Computed values

TaMn2Al5 [I4/mmm] by DFT-r2SCAN => bulk modulus 111 GPa
MnCoAl5 [P4/mmm] by DFT-r2SCAN (remark: the magnetic order is undecided) => maximum local magnetic moment 3.48 Bohr magnetons, net magnetization 0.39 T, abs(P(E_F)) 7 %, energy of the lowest non-ferromagnetic order relative to the ferromagnetic state 1 meV per magnetic atom
orthorhombic B4MnTi3 [Pmmm] by DFT-r2SCAN => average volume per atom 10 Å³ per atom
rhombohedral AlCOSc [R-3m] by DFT-r2SCAN => shear elastic modulus 130 GPa, E 316 GPa
orthorhombic NaRb2Se4Ta [Fddd] by r2SCAN+rVV10 => mass density 4.15 g/cm³, energy above the lowest-energy combination of other phases 98 meV per atom, cohesive energy E_c 3.93 eV/atom
triclinic (CH6N3)(N3O4) [P-1] by DFT-HSE06 => computed direct gap E_g^dir 3.97 eV
hexagonal BeF4KLi [P6_3] by DFT-HSE06 => computed direct gap E_g^dir 9.29 eV
rhombohedral As2Ni2O8Sr [R-3] by r2SCAN+U => bulk modulus 73 GPa
Zr5Al3N [P63/mcm], (10-10) surface by DFT (LDA) => surface energy per unit area 1.9 J m⁻²
GaSiO3 [P-31m] by DD-r2SCANH with spin-orbit coupling => computed band-gap energy 6.9 eV
tetragonal NbNi9Sc2 [P4/mmm] by DFT-r2SCAN => formation energy from the elements -0.4 eV/atom
hexagonal Ru7W [P-6m2] by DFT-r2SCAN => shear elastic modulus 198 GPa, E 496 GPa
ReRh2Pt2 [C2/m], (10-1) surface by DFT-r2SCAN => vacuum work function 4.9 eV
triclinic Hg2P2O7·2H2O [P-1] by r2SCAN+rVV10 => magnetization M 0.0 Bohr magnetons per atom
rhombohedral ISb2Te [R-3m] by r2SCAN+rVV10 => bulk modulus 24 GPa
monoclinic CrO6P2 [C2/c] by DFT-HSE06 => computed band-gap energy 3.4 eV
rock-salt yttrium arsenide by DFT-r2SCAN => magnetization M 0.0 Bohr magnetons per atom
olivine-type CaYGaO4 [Pnma] by DFT-HSE06 => computed band-gap energy 5.4 eV
orthorhombic barium zinc oxysulfide [Cmcm] by AFQMC on cohesion (against r2SCAN) => auxiliary-field quantum Monte Carlo correction to the cohesive energy -0.05 eV/atom
tetragonal As2Pd2Sr(112) [I4/mmm] by DFT-r2SCAN => vacuum work function 3.9 eV
orthorhombic AsBiCa2O6 [Cmc2_1] by DFT-r2SCAN => average volume per atom 15 Å³ per atom; vs expt.: volume 14.75 Å³/atom (diffraction)
triclinic KNaO7S2(010) [P-1] by r2SCAN+rVV10 => E_vac − E_VBM 7.5 eV
orthorhombic CoNbO7Sr3(010) [Aea2] by DFT-r2SCAN => surface energy per unit area 0.9 J m⁻²
monoclinic N2Sn2Th3(40-1) [C2/m] by r2SCAN+rVV10 => vacuum work function 3.8 eV
wurtzite ZnSe [P63mc] by DFT-r2SCAN => formation energy from the elements -0.8 eV/atom; vs expt.: ZnSe (F-43m): formation enthalpy -163 kJ/mol
alpha-beryllium nitride by an optimally tuned hybrid => computed band-gap energy 5.4 eV; vs expt.: Be3N2 (Ia-3): band gap 3.8 eV (film, ellipsometry)
tetragonal AcO4V [I4_1/a] by DFT-r2SCAN => average volume per atom 14 Å³ per atom
monoclinic N6Ta3Y [P2_1/m] by DFT-r2SCAN => average volume per atom 11 Å³ per atom
Ti2MnFe3 [P63/mmc] by DFT-r2SCAN => average volume per atom 14 Å³ per atom
cubic Br6Cs2RbY(331) [Fm-3m] by r2SCAN+rVV10 (remark: perhaps lowered by a distortion) => surface energy per unit area 0.2 J m⁻²
MgWN2 [P63/mmc] by DFT-r2SCAN => shear strain at peak stress 18 %, ideal shear strength on the (001) plane along the a axis 20.88 GPa
Co2VSi [Fm-3m] by PBEsol+DMFT at 600 K with a fixed double counting => percentage of magnetic-ion-derived states at the poorer edge of the DMFT gap E_g, reported as 0 if E_g is zero or set by a wide band 0.00 %